r²SCAN+rVV10 predicts that Bi2Au3KCs2 (#166) has a calculated minimum direct band gap of 1.35 eV.
HSE06 predicts that hexagonal WSi2 (#180) has a calculated minimum direct band gap of 1.14 eV.
r²SCAN+U predicts that MnCuF4 (#13) has a calculated minimum direct band gap of 0.98 eV.
HSE06 predicts that Be2ZnN2 (#139) has a calculated minimum direct band gap of 4.04 eV and a density ρ of 3.67 g/cm^3.
HSE06 predicts that Sb4Se3SI4 (#6) has a calculated minimum direct band gap of 2.00 eV.
r²SCAN+U predicts that Magnéli phase V4O7 has a calculated minimum direct band gap of 0.40 eV. Experimentally, V4O7 (P-1) has a band gap of 0.15 eV.
HSE06 gives K3VO8 (#121) a calculated minimum direct band gap of 3.24 eV.
HSE06 predicts that AgSrTeCl (#129) has a calculated minimum direct band gap of 2.38 eV.
HSE06 gives RbBaGaThTe5 (Cmc21) a calculated minimum direct band gap of 1.26 eV.
PBE predicts that enargite-type Cu3PS4 has a calculated minimum direct band gap of 0.94 eV.
HSE06 gives UNCl (#166) a calculated minimum direct band gap of 1.37 eV.
HSE06 gives HfTeSe (#156) a calculated minimum direct band gap of 1.37 eV.
r²SCANh gives TaSrO2N (#19) a calculated minimum direct band gap of 2.05 eV, a calculated energy gap including spin-orbit interaction of 1.98 eV, a density ρ of 8.00 g/cm^3 and an energy relative to competing phases of 5 meV/atom. Experimentally, TaSrO2N (alloy, I4/mcm) has a band gap of 2.16 eV (diffuse reflectance). Experimentally, TaSrO2N (perovskite, I4/mcm) has an optical gap of 2.1 eV (powder, 298 K, diffuse reflectance onset).
r²SCAN+U predicts that CoSrGeO4 (#9) has a calculated minimum direct band gap of 2.94 eV.
HSE06 predicts that CsCuHgS2 (I-4m2) has a calculated minimum direct band gap of 1.64 eV.
r²SCAN+rVV10 gives cooperite (PtS) a calculated minimum direct band gap of 0.81 eV. In experiments on PtS (P42/mmc), the optical gap is 0.8 eV (298 K).
HSE06 predicts that SnCuLaS3 (#11) has a calculated minimum direct band gap of 1.28 eV.
LAK predicts that Zn2MgP2 (#164) has a calculated minimum direct band gap of 2.04 eV.
HSE06 gives MgIn2S4 (R-3m) a calculated minimum direct band gap of 2.03 eV.
HSE06 predicts that GaBiCs2F6 (#12) has a calculated minimum direct band gap of 1.30 eV.
HSE06+D3 predicts that Bi2O2Se (#139) has a calculated minimum direct band gap of 2.32 eV, a density ρ of 9.99 g/cm^3 and an energy relative to competing phases of -82 meV/atom.
HSE06 predicts that Li2ZnC2O6 (#1) has a calculated minimum direct band gap of 6.63 eV and a density ρ of 2.81 g/cm^3.
HSE06 predicts that Hf2LiAsSe3 (#2) has a calculated minimum direct band gap of 0.93 eV.
HSE06 predicts that TlPtKH6 (#216) has a calculated minimum direct band gap of 3.42 eV.
HSE06 gives BrCl (#2) a calculated minimum direct band gap of 1.50 eV.
HSE06 gives RbBi2F7 (C2/m) a calculated minimum direct band gap of 6.44 eV.
PBE predicts that MnTaWO6 (P42nm) has a calculated minimum direct band gap of 0.43 eV.
HSEsol gives W2K3Cl9 (#176) a calculated minimum direct band gap of 2.22 eV, a calculated energy gap including spin-orbit interaction of 2.03 eV, a density ρ of 3.71 g/cm^3 and an energy relative to competing phases of 20 meV/atom.
HSE06 predicts that ScGdO3 (#62) has a calculated minimum direct band gap of 6.19 eV.
HSE06 predicts that In3GaP4 (Pmn21) has a calculated minimum direct band gap of 1.66 eV. Experiment gives In0.75Ga0.25P (P63mc) a band gap of 1.6 eV (nanostructure, 10 K, photoluminescence assigned to band-to-band emission).
r²SCANh gives Ti3KCl6 (#162) a calculated minimum direct band gap of 0.70 eV and a density ρ of 2.54 g/cm^3.
HSEsol gives CuScS2 (I-42d) a calculated minimum direct band gap of 2.45 eV, a density ρ of 3.48 g/cm^3 and an energy relative to competing phases of 180 meV/atom. As measured, CuScS2 (P3m1) has a smallest direct gap of 2.3 eV (optical absorption).